With DFT (r2SCAN), we obtain for the (21-30) surface of Hf5Sn3B [P63/mcm] a workfunction of 4.41 eV. Calculations on the (101) face of tetragonal CuZn2GaTe4 (copper zinc gallium telluride) [No. 121] with DFT (r2SCAN) yield a γ_surf of 0.44 J m-2. Calculations on trigonal Y2CI2 [No. 164] with r2SCAN+rVV10 yield a cell volume per atom of 27.0 Å³ per atom. Calculations on MgTeO3 [Pnma] with r2SCAN+U yield a bulk elastic modulus of 94 GPa. Calculations on monoclinic ordered MgSiAs0.5P1.5 [No. 5] with hybrid DFT (HSE06) yield a calculated minimum vertical gap between the valence and conduction bands of 1.90 eV and a calculated band gap with SOC of 1.89 eV. With DFT (r2SCAN), we obtain for MnCo [Pm-3m] a cell volume per atom of 11.5 Å³ per atom. With DFT (r2SCAN), we obtain for the (110) face of cubic intermetallic Fe5Co3 [No. 229] a γ_surf of 2.71 J m-2. With r2SCAN+rVV10, we obtain for L12 scandium trialuminide a bulk elastic modulus of 95 GPa. In experiments on it, the bulk modulus is 91.5 GPa (L12 ordered cubic, 298 K). With HSEsol, we obtain for K7TlCa8Bi8Cl48 [P-3] a ΔHf of -1.80 eV per atom. Calculations on orthorhombic neodymium scandate [No. 62] with r2SCAN+rVV10 yield a bulk elastic modulus of 178 GPa. With DFT (r2SCAN), we obtain for the (111) face of orthorhombic La2Al4O9 (lanthanum aluminum oxide) [No. 55] a γ_surf of 1.09 J m-2. Calculations on tetragonal intermetallic Co14Au [No. 136] with DFT (r2SCAN) yield a net magnetic moment μ of 1.76 μ_B/atom. With r2SCAN+rVV10, we obtain for Cd8Zn3AuTe12 [P1] a cell volume per atom of 32.4 Å³ per atom. With RPBE, we obtain for the (110) face of tetragonal intermetallic MgNiIn4 [No. 140] a ΔE_H (RPBE) of -0.053 eV, an adsorption energy of CO calculated with the RPBE functional of -1.03 eV and a ΔE(*H) − ΔE(*CO) (GGA-RPBE) of 0.97 eV. Calculations on rock-salt magnesium sulfide with a hybrid's calculation of manganese's light (HSE06 ΔSCF on r2SCAN+U's structure, scaled to measurement) yield an Eem(Mn²⁺) of 1.91 eV. With r2SCANh, we obtain for orthorhombic Cu9Al27As17PSe18 [No. 25] a calculated band gap with SOC of 1.95 eV, a volumetric mass density of 4.20 g/cm3 and an E_hull (compound itself excluded from the hull) of 11 meV per atom. With DFT (r2SCAN), we obtain for tetragonal Ba16Hf7GeO32 [No. 123] a net magnetic moment μ of 0.00 μ_B/atom. Calculations on tetragonal CuMg15S16 (copper magnesium sulfide) [No. 139] with r2SCANh yield a net magnetic moment μ of 0.00 μ_B/atom. With r2SCAN+rVV10, we obtain for rhombohedral GaGeSe [No. 166] a cell volume per atom of 24.1 Å³ per atom. Calculations on the (0001) surface of corundum-type Mg4Ta2O9 [P-3c1] with the study of adsorption in HSE06 (starting from r2SCAN's structures) yield an E_ads of OH (HSE06) of 2.13 eV. Calculations on orthorhombic CaY2O4 (calcium yttrium oxide) [No. 63] with DFT (r2SCAN) yield a shear elastic modulus of 53 GPa and an elastic modulus of 139 GPa. With r2SCAN+rVV10, we obtain for rhombohedral BiHgO3 (bismuth mercury oxide) [No. 146] a bulk elastic modulus of 103 GPa. With DFT (r2SCAN), we obtain for the (010) face of monoclinic Sc6Zr2N (scandium zirconium nitride) [No. 15] (remark: on (010), next to Sc) an energy barrier for H2 dissociation from the molecularly adsorbed state (r²SCAN) of 0.07 eV and a TS energy for H2 bond scission calculated with the r2SCAN meta-GGA of -0.07 eV. Calculations on tetragonal Ca16Al24Cr3WO64 [No. 82] with hybrid DFT (HSE06) yield a calculated energy band gap of 4.10 eV.